DFT results

With DFT-r2SCAN, we obtain for barium palladium aluminum oxide (Ba5Pd2AlO11) in Pnma a magnetisation μ0M of 0.039 T and a spin polarisation at the Fermi level of -98 %.

Calculations on strontium manganese iron oxide (Sr6Mn3FeO14) in Amm2 with r²SCAN+U yield a magnetisation μ0M of 0.28 T and a spin polarisation at the Fermi level of 100 %.

Calculations on actinium copper manganese oxide (Ac3CuMn2O9) in P-3m1 with r²SCAN+U yield a magnetisation μ0M of 0.38 T and a spin polarisation at the Fermi level of 100 %.

Calculations on CsLiRhF6 in P312 with DFT-r2SCAN yield a magnetisation μ0M of 0.074 T.

With DFT-r2SCAN, we obtain for Fe2Co8Rh intermetallic in C2/m a magnetisation μ0M of 1.97 T and a spin polarisation at the Fermi level of -62 %.

With DFT-r2SCAN, we obtain for KCuAsO4 in I-4 a magnetisation μ0M of 0.10 T.

With r²SCAN+rVV10, we obtain for potassium plutonium sulfide (K2Pu3S6) in C2/m a magnetisation μ0M of 0.52 T and a spin polarisation at the Fermi level of 100 %.

Calculations on Na5PuO6 in C2/m with r²SCAN+U yield a magnetisation μ0M of 0.076 T.

Calculations on V4Mn5Fe intermetallic in P4/mmm with DFT-r2SCAN yield a magnetisation μ0M of 0.62 T and a spin polarisation at the Fermi level of -38 %.

Calculations on europium osmium rhodium boride (EuOsRhB2) in F222 with DFT-r2SCAN yield a magnetisation μ0M of 1.04 T and a spin polarisation at the Fermi level of 72 %.

With r²SCAN+rVV10, we obtain for rubidium lanthanum plutonium selenide (Rb3La2PuSe6) in C2/m a magnetisation μ0M of 0.15 T.

Calculations on plutonium osmium boride (PuOsB2) in Pnma with DFT-r2SCAN yield a magnetisation μ0M of 0.98 T and a spin polarisation at the Fermi level of 42 %.

Calculations on cerium iron oxide (CeFeO3) in Pnma with r²SCAN+U yield a magnetisation μ0M of 0.19 T.

Calculations on ThMn12-type YFe12 with DFT-r2SCAN yield a magnetisation μ0M of 2.07 T and a spin polarisation at the Fermi level of -57 %.

With r²SCAN+rVV10, we obtain for TlAuUSe3 in Cmcm a magnetisation μ0M of 0.15 T.

With DFT-r2SCAN, we obtain for V6Rh5Pd intermetallic in Pm a magnetisation μ0M of 0.015 T and a spin polarisation at the Fermi level of 6 %.

With DFT-r2SCAN, we obtain for Ti2MnCo intermetallic in P4/mmm a magnetisation μ0M of 0.072 T and a spin polarisation at the Fermi level of 12 %.

Calculations on potassium iron plutonium oxide (K2FePuO6) in Fm-3m with r²SCAN+U yield a magnetisation μ0M of 0.53 T.

With DFT-r2SCAN, we obtain for YCo3P2 in Pmmn a magnetisation μ0M of 0.17 T and a spin polarisation at the Fermi level of 26 %.

Calculations on vanadium iron cobalt germanide (VFeCoGe) in F-43m with DFT-r2SCAN yield a magnetisation μ0M of 0.50 T and a spin polarisation at the Fermi level of 90 %. When VFeCoGe (alloy, Im-3m) is measured, the saturation moment per atom is 0.4481 μB (100 K, magnetization isotherm to 3 T).

Calculations on Na3Ca2ZrO6 in C2/m with DFT-r2SCAN yield a magnetisation μ0M of 0.073 T and a spin polarisation at the Fermi level of -100 %.

With r²SCAN+rVV10, we obtain for potassium actinium uranium sulfide (K2Ac2US6) in C2/m a magnetisation μ0M of 0.067 T.

With r²SCAN+U, we obtain for CuV3(PO4)4 in Pm a magnetisation μ0M of 0.17 T.

With r²SCAN+U, we obtain for manganese niobium vanadium oxide (MnNbVO6) in Pca21 a magnetisation μ0M of 0.59 T.

Calculations on HgPuO4 in P21/c with r²SCAN+U yield a magnetisation μ0M of 0.23 T.

With DFT-r2SCAN, we obtain for Mg5Ni6Sn intermetallic in Cmmm a magnetisation μ0M of 0.11 T and a spin polarisation at the Fermi level of -31 %.

Calculations on NiPtZn2 in Fm-3m with DFT-r2SCAN yield a magnetisation μ0M of 0.077 T and a spin polarisation at the Fermi level of 3 %.

With DFT-r2SCAN, we obtain for Zr2FeCo intermetallic in P4/mmm a magnetisation μ0M of 0.24 T and a spin polarisation at the Fermi level of 31 %.

Calculations on titanium gallium antimonide (Ti10GaSb5) in I422 with DFT-r2SCAN yield a magnetisation μ0M of 0.031 T and a spin polarisation at the Fermi level of 7 %.

With DFT-r2SCAN, we obtain for RbEuTe2O8 in C2/c a magnetisation μ0M of 0.43 T.

With r²SCAN+U, we obtain for rubidium potassium neptunium fluoride (Rb2KNpF6) in P21/c a magnetisation μ0M of 0.22 T.

With DFT-r2SCAN, we obtain for La5Si2Bi in I4/mcm a magnetisation μ0M of 0.099 T and a spin polarisation at the Fermi level of 36 %.